DFT results

fresnoite-type Ba<sub>2</sub>O<sub>8</sub>Si<sub>2</sub>V was studied in PBE+U, where its net magnetic moment μ equals 0.08 μ_B/atom.
Within DFT (LDA), As<sub>4</sub>BGa<sub>2</sub>In in Pm (+2.4% biaxial strain in the (001) plane) (remark: doubtful: the gap is so narrow that the bands may be crossed or inverted) is found to have a computed smallest direct gap of 0.025 eV.
Within DFT (PBE), CoNi<sub>2</sub>RuSi<sub>8</sub> in Cm (+3% uniaxial strain along [100]) is found to have a D(E) averaged from about 0.4 eV below to about 0.4 eV above E<sub>F</sub> of 0.282 states/eV per atom.
hafnium diselenide in P6<sub>3</sub>/mmc (at 2 GPa) was studied in DFT (r2SCAN), where its D(E) averaged from about 0.2 eV below to about 0.2 eV above E<sub>F</sub> equals 0.119 states/eV per atom.
In5P2Sb3 in Imm2 was studied in DFT (LDA), where its volume per atom equals 30.1 Å^3/atom.
Within DFT (LDA), rutile-type iridium oxide (+1% uniaxial strain along [001]) is found to have a D(E) averaged from about 0.2 eV below to about 0.2 eV above E<sub>F</sub> of 0.448 states/eV per atom, an E<sub>strain</sub> of 1.900 meV/atom and an axial stress under uniaxial loading (tensile positive) of 5.964 GPa.
Within DFT (LDA), SnGe3SSe3 in Pmm2 (at 4 GPa) is found to have a computed band gap of 0.00 eV.
CInTiZr in P-6m2 was studied in DFT (LDA), where its D(E) averaged from about 0.2 eV below to about 0.2 eV above E<sub>F</sub> equals 0.306 states/eV per atom.
AsGa<sub>5</sub>NP<sub>3</sub> in Imm2 was studied in AM05, where its m<sub>e</sub>* equals 0.08 m_0.
KLaO<sub>6</sub>Ru<sub>2</sub> in P4/mmm was studied in SevenNet-l3i5 (machine-learned potential), where its lowest optical-branch frequency at the BZ center (negative for an imaginary mode) equals 41.21 cm^-1.
BiSbTe<sub>3</sub> in C2/m was studied in r2SCAN+D3(BJ)-ATM (remark: doubtful: it includes the strain energy of another functional's geometry), where its enthalpy of formation equals -0.13 eV per atom.
Ta3VO10 in Amm2 (-0.8% biaxial strain in the (001) plane) was studied in DFT (PBEsol), where its E<sub>strain</sub> equals 1.110 meV/atom and its average in-plane normal stress (+ tensile, − compressive) equals -1.381 GPa.
EuSSeTl in R3m was studied in DFT (PBE) (remark: doubtful), where its D(E) averaged from about 0.2 eV below to about 0.2 eV above E<sub>F</sub> equals 1.054 states/eV per atom and its spin polarization near E<sub>F</sub> equals 85.43 %.
Within HSE06@PBE, sanmartinite (zinc tungstate) (+0.75% uniaxial strain along [100]) is found to have a computed smallest direct gap of 4.793 eV.
Zn2TiMnO6 in P4/mmm was studied in PET-OMat-S (machine-learned potential) (remark: not the ground state; without LO-TO splitting), where its top zone-centre optical mode equals 755 cm^-1.
Sr2TiRuO6 in P4/mbm (-1% biaxial strain in the (001) plane) was studied in WC, where its net magnetic moment μ equals 0.12 μ_B/atom.
GdNaO<sub>4</sub>V in Pbcm was studied in PBE+U, where its maximum spin magnetic moment on a single atom equals 6.840 μ_B.
GeSnTe<sub>2</sub> in R-3m was studied in HSE06@PBE, where its computed smallest direct gap equals 0.406 eV.
Within DFT (PBE), CoRuSn<sub>2</sub> in P2<sub>1</sub> (+0.5% biaxial strain in the (010) plane) is found to have a net magnetic moment μ of 0.26 μ_B/atom.
Within HSEsol, ScAlO3 in R3c is found to have a computed band gap of 6.64 eV.
When Ni (Fm-3m) is measured, the C12 is 147.3 GPa (single crystal, 293 K, adiabatic), the C44 is 123.5 GPa (single crystal, 298 K) and the ordered moment is 0.6 μB (for Ni, reduced to saturation at 0 K). Within DFT (PBEsol), nickel in Fm-3m is found to have an elastic stiffness coefficient c<sub>12</sub> of 183.3 GPa, an elastic stiffness coefficient c<sub>44</sub> of 146.4 GPa and a maximum spin magnetic moment on a single atom of 0.591 μ_B.
Ba<sub>2</sub>F<sub>10</sub>Mg<sub>2</sub>Mn in C2/m was studied in PBE+U, where its maximum spin magnetic moment on a single atom equals 4.670 μ_B.
Experimentally, MnPt3 (Pm-3m) has a saturation moment per atom of 1.01 μB. Within AM05, MnPt<sub>3</sub> in P4/mmm (remark: not the ground state) is found to have a net magnetic moment μ of 0.00 μ_B/atom.
Within LAK, O<sub>8</sub>SiZr<sub>3</sub> in Pmmm is found to have a harmonic mean of the directional hole effective masses of 1.142 m_0.